First-principles data

Task: estimate the HSE06 hybrid DFT result for monoclinic CaAl₂F₈ (C2/m).
Answer: calculated lowest direct bandgap 9.36 eV

Task: estimate the r2SCAN meta-GGA result for Zn2Sb2O7 (Fd-3m) (no spin).
Answer: mean atomic volume 11.6 Å³ per atom

Task: estimate the r2SCAN meta-GGA result for hexagonal SrPtZn₄ (P6̄m2).
Answer: bulk modulus B 81 GPa

Q: What does r2SCAN+U give for MgV4O10 (P-1)?
A: The bulk modulus B is 73 GPa.

Q: What does r2SCAN meta-GGA give for cubic Laves phase CaNi₂?
A: The formation energy per atom is -0.12 eV atom⁻¹.

Q: What does r2SCAN+rVV10 give for hexagonal RuSb (P6₃/mmc)?
A: The mean atomic volume is 18.8 Å³ per atom.
Experiment gives RuSb (Pnma) a volume of 18.15 Å³/atom (diffraction).

Q: What does r2SCAN meta-GGA give for monoclinic Mo₃Mn₂C (P2₁)?
A: The formation energy per atom is 0.14 eV atom⁻¹.

Task: estimate the r2SCAN meta-GGA result for orthorhombic LaFe₄Si₂ (Cmmm).
Answer: mass density 6.31 g cm⁻³, energy relative to the most stable decomposition products 86 meV per atom, cohesive energy Ec 4.87 eV atom⁻¹ and D(EF) 0.53 per eV per atom

Task: estimate the r2SCAN meta-GGA result for Na4MoSe5 (P213) (no spin).
Answer: formation energy per atom -0.85 eV atom⁻¹

Q: What does derived from r2SCAN and from the RPA on the volume (on r2SCAN's orbitals) give for orthorhombic CsAgBr₂ (Cmcm)?
A: The relative contraction on going to the RPA is 3.8 %.

Q: What does r2SCANh give for orthorhombic Zn₂HfGeW₂O₁₂ (Pnc2)?
A: The magnetic moment is 0.00 μB/atom.

Task: estimate the r2SCAN+U result for tetragonal Sr₆ZrTi₃Tc₂O₁₈ (I4).
Answer: mass density 5.56 g cm⁻³ and energy relative to the most stable decomposition products 7 meV per atom

Task: estimate the r2SCAN+U result for monoclinic SrBiCoSbO₆ (Pc).
Answer: formation energy per atom -1.91 eV atom⁻¹

Q: What does r2SCAN+rVV10 give for ZnGa2As2 (Pmm2)?
A: The mean atomic volume is 21.1 Å³ per atom.

Task: estimate the r2SCAN+rVV10 result for orthorhombic Pd₂S (Fmm2).
Answer: formation energy per atom -0.29 eV atom⁻¹

Q: What does r2SCAN+rVV10 give for orthorhombic Y₂Sc₂ZrP₃ (Cmcm)?
A: The formation energy per atom is -1.30 eV atom⁻¹.

Q: What does r2SCAN+U give for monoclinic NbV₃O₈ (C2)?
A: The maximum local magnetic moment is 1.41 Bohr magnetons, the spontaneous magnetization is 0.37 T and the FM stabilisation energy against the most favourable competing order is 17 meV per magnetic atom.

Task: estimate the r2SCAN meta-GGA result for Na3Os5Pb2 (P3m1).
Answer: mass density 10.98 g cm⁻³, energy relative to the most stable decomposition products 87 meV per atom, cohesive energy Ec 4.99 eV atom⁻¹ and D(EF) 0.52 per eV per atom

Task: estimate the HSE06 hybrid DFT result for ThVO4 (Cmc21).
Answer: calculated Eg 2.58 eV

Q: What does DFT (PBEsol) give for tetragonal Ti₅Mn₄ (I4/mmm) (remark: the magnetic order is undecided)?
A: The maximum local magnetic moment is 0.73 Bohr magnetons, the spontaneous magnetization is 0.00 T, the absolute value of the spin polarization at EF is 0.00 % and the FM stabilisation energy against the most favourable competing order is -1 meV per magnetic atom.

Task: estimate the r2SCAN meta-GGA result for monoclinic BaZrSnO₅ (C2/m).
Answer: mean atomic volume 13.9 Å³ per atom

Q: What does r2SCAN meta-GGA give for orthorhombic HfMoRu (Cmcm)?
A: The formation energy per atom is -0.34 eV atom⁻¹.

Task: estimate the r2SCAN meta-GGA result for Cs3ZnInSn3 (P21/m).
Answer: mean atomic volume 44.3 Å³ per atom

Task: estimate the BEEF-vdW result for monoclinic Sc₅C₂ (C2/m) (compare: mixture).
Answer: BEEF-vdW formation energy -0.387 eV atom⁻¹, Bayesian error estimate for the energy of formation (BEEF-vdW) 0.131 eV atom⁻¹, spread in the energy relative to the mixture of competing phases 10 meV per atom and share of ensemble functionals that energetically favor it over the mixture of competing phases 18 %

Q: What does r2SCAN+U give for triclinic Ni₂IrO₅ (P1̄)?
A: The mean atomic volume is 10.1 Å³ per atom.

Task: estimate the r2SCAN meta-GGA result for cubic Sc₂NiCu (Pm3̄m).
Answer: modulus of elasticity in shear 42 GPa and Young modulus 111 GPa

Task: estimate the r2SCAN meta-GGA result for cubic VNiSb (F4̄3m).
Answer: mass density 7.61 g cm⁻³, energy relative to the most stable decomposition products 36 meV per atom, cohesive energy Ec 4.18 eV atom⁻¹ and D(EF) 0.59 per eV per atom

Task: estimate the HSE06 hybrid DFT result for cubic pyrochlore Bi₂Ti₂O₇.
Answer: mean atomic volume 12.4 Å³ per atom

Task: estimate the r2SCAN meta-GGA result for tetragonal SrZr₂VN₅ (I4/mcm).
Answer: calculated Eg 0.00 eV

Q: What does HSE06 hybrid DFT give for monoclinic V₂MoO₅ (C2/c)?
A: The mean atomic volume is 10.8 Å³ per atom.

Q: What does r2SCAN meta-GGA give for monoclinic Li₃BiO₄ (P2/c) (without spin polarization)?
A: The mass density is 5.96 g cm⁻³ and the cohesive energy Ec is 3.95 eV atom⁻¹.

Q: What does r2SCAN+U give for tetragonal Rb₁₃Fe₁₇O₃₂ (I4̄)?
A: The magnetic moment is 0.08 μB/atom.